Computed values

With r²SCAN+rVV10, we obtain for calcite-type scandium borate a density of 3.47 g/cm³, an energy above competing phases of -8 meV/atom and a cohesive energy of 7.13 eV/atom. As measured, ScBO3 (R-3c) has a density of 3.47 g/cm³ (calcite, X-ray).

With r2SCAN meta-GGA, we obtain for the niobium boride Nb2B (#140) a formation energy of -0.5 eV/atom.

With G0W0@r²SCAN, we obtain for the indium gallium nitride InGa2N3 (#36) a theoretical band gap by G0W0 of 2.32 eV.

Calculations on the tin telluride Sn2Te5 (#12) with r²SCAN+rVV10 yield a formation energy of -0.1 eV/atom.

With r²SCAN+U, we obtain for the barium vanadium oxide BaV10O15 (#64) a free energy of adsorbed OH of -0.10 eV, an overpotential of oxygen evolution of 1.47 V, a free energy of the step from OH to O of 0.24 eV and a distance from 1.6 eV of the free energy of the step from OH to O of 1.36 eV.

With revTPSS, we obtain for Ca3Pd4Bi8 (Pbam) a volume of 25 Å³/atom. In the lab, it shows a volume of 25.50 Å³/atom (diffraction).

Calculations on EuTiO3 (Pm-3m) with r²SCAN+rVV10 yield a shear modulus of 117 GPa and a Young's modulus of 294 GPa. As measured, it has a Young's modulus of 280 GPa (from the resonant ultrasound elastic moduli of Li et al.).

With r2SCAN meta-GGA, we obtain for silicon monoselenide (#36) a magnetic moment of 0.0 μB/atom.

With PBEsol ΔSCF, scaled to measurement, we obtain for Gd2Be2GeO7 (#113) an estimated energy of Ce³⁺'s lowest 4f-5d absorption of 3.32 eV.

With HSE06 hybrid DFT, we obtain for LiGe2N3 (Cmc21) a formation energy of -0.4 eV/atom.

With HSE06 hybrid DFT, we obtain for Ca(VO)2(PO4)2 (#43) a theoretical band gap of 3.4 eV.

Calculations on the iron aluminum silicide Fe3AlSi2 (#123) with r2SCAN meta-GGA yield a volume of 11 Å³/atom.

Calculations on intermetallic Sc2ZrCo (031) (#62) (spin polarisation off) with r2SCAN meta-GGA yield a surface energy of 1.5 J/m2.

Calculations on KTeS3 (#2) with r2SCAN meta-GGA yield a shear modulus of 7 GPa and a Young's modulus of 19 GPa.

Calculations on zinc-blende aluminum antimonide (110) (against: CdTe) with band alignment (HSE06, as a correction to r²SCAN+rVV10) yield a barrier for electrons from CdTe by HSE06 of 0.71 eV, a barrier for holes from CdTe by HSE06 of -0.57 eV and a limiting barrier from CdTe by HSE06 of -0.57 eV.

Calculations on Nd2BC (#12) with vdW-DF3-opt2 yield a volume of 21 Å³/atom.

With r2SCAN meta-GGA, we obtain for the (101) surface of BaCdO2 (Pnma) a surface energy of 0.8 J/m2.

Calculations on the neodymium silver selenide Nd2AgSe (#166) with r²SCAN+rVV10 yield a bulk modulus of 68 GPa.

With r²SCAN+rVV10, we obtain for A15 niobium-tin (#223) (remark: the magnetic order is undecided) a magnetic moment of 0.1 μB/atom.

Calculations on Y4AgS2 (R-3m) with r2SCAN meta-GGA yield a formation energy of -1.3 eV/atom.

Calculations on the lithium rhodium telluride LiRhTe2 (#164) with r²SCAN+rVV10 yield a volume of 21 Å³/atom.

Calculations on a (31-1)-oriented surface of titanium vanadium carbide Ti2V2C3 (#12) with r²SCAN+rVV10 yield a work function of 4.2 eV.

With r²SCAN+rVV10, we obtain for intermetallic Ca11Cu4In9 (#65) a volume of 25 Å³/atom.

Calculations on Zr5Sb3S (#193) with DFT (PBEsol) yield a magnetic moment of 0.0 μB/atom.